| Crystal | Space group | System | Theory | Remark | Result | experiment |
|---|---|---|---|---|---|---|
| SnPbCs₄Se₆ | Cm | +2% equibiaxial strain in (001) | LDA | - | volume per atom 38.0 A^3/atom | - |
| FeSc₂O₃S | P-6m2 | spin-polarized, FM | PBEsol | - | mean density of states in a window of roughly ±0.4 eV centred on EF 0.281 states/eV per atom; spin polarization P close to the Fermi level -75.42 %; maximum site-projected spin moment 3.110 μ_B | - |
| Nb₂Ta₂ZrN₅ | R3m | - | PET-OMat-S (machine-learned potential) | - | Voigt–Reuss–Hill shear modulus 74.33 GPa; Hill Young's modulus EH 204.8 GPa; C11 379.4 GPa; C12 206.8 GPa; C13 255.9 GPa; C33 317.9 GPa | - |
| Fe₄Ba₂P₃Br₃ | Amm2 | uniaxial [100] strain of -3% | PBEsol | - | mean density of states in a window of roughly ±0.4 eV centred on EF 0.649 states/eV per atom; spin polarization P close to the Fermi level -26.98 %; maximum site-projected spin moment 2.250 μ_B; stress along the uniaxial loading direction (positive for tension) -1.808 GPa | - |
| Ni₃Pd₃FeMn | P-4m2 | -1% equibiaxial strain in (001) | PET-OMat-S (machine-learned potential) | - | strain-induced change in total energy 1.764 meV atom⁻¹; mean in-plane stress σ∥ (positive = tensile) -2.228 GPa | - |
| Cd₄SbB₃O₁₀ | Cm | - | MACE-MPA-0 (machine-learned potential) | - | lowest zone-center optical phonon frequency (negative if imaginary) 53.26 cm^-1 | - |
| AgCa | Cmcm | +1% equibiaxial strain in (001) | PBE | - | volume per atom 27.7 A^3/atom | unstrained AgCa (Cmcm): volume 27.05 Å³/atom (diffraction) |
| GaScMg₃O₆ | R3m | - | PBEsol | - | unit-cell parameter a 3.290 Å; lattice parameter c 40.49 Å; crystal density 3.722 g/cm³; mean distance to the closest neighbouring atom 1.967 Å; minimum first-shell coordination distance d_min of Ga 1.900 Å; longest Ga–X distance (X = first-shell neighbor) 1.956 Å | - |
| MoReO₆ | P4mm | - | PBEsol | - | crystal density 5.814 g/cm³; unit-cell parameter a 5.330 Å; lattice parameter c 3.801 Å | - |
| ordered Hf₀.₅Zr₀.₅Cl₄ | P2 | - | PBE+D3(BJ) | - | volume per atom 27.4 A^3/atom | - |
| RuTiPb₂O₆ | Pmm2 | +1.6% equibiaxial strain in (001) | vdW-DF-cx | - | net magnetization 0.04 μB/atom | - |
| ordered Sn₀.₆₂₅Ge₀.₃₇₅O | Cm | - | r²SCAN | - | conduction-band effective mass 0.31 m_0 | - |
| rock-salt AlP | - | - | PET-OMAD-S (machine-learned potential) | - | bulk elastic modulus 115 GPa | AlP (F-43m): bulk modulus 95 GPa |
| SnCdO₂ | P4mm | 1 GPa | vdW-DF-C09 | doubtful: it relaxed to a cell whose proportions differ from the given one's by over 8% | mh* (harmonic average over directions) 0.561 m_0 | - |
| tetragonal Mo₂N | - | +2% equibiaxial strain in (110) | PBE | - | mean density of states in a window of roughly ±0.2 eV centred on EF 0.721 states/eV per atom; strain-induced change in total energy 13.45 meV atom⁻¹; mean in-plane stress σ∥ (positive = tensile) 8.927 GPa | - |
| BaAg2S2 | P-3m1 | -1.5% biaxial strain in the (10-10) plane | PBEsol | - | volume per atom 22.7 A^3/atom | unstrained BaAg2S2 (P-3m1): volume 23.97 Å³/atom (diffraction) |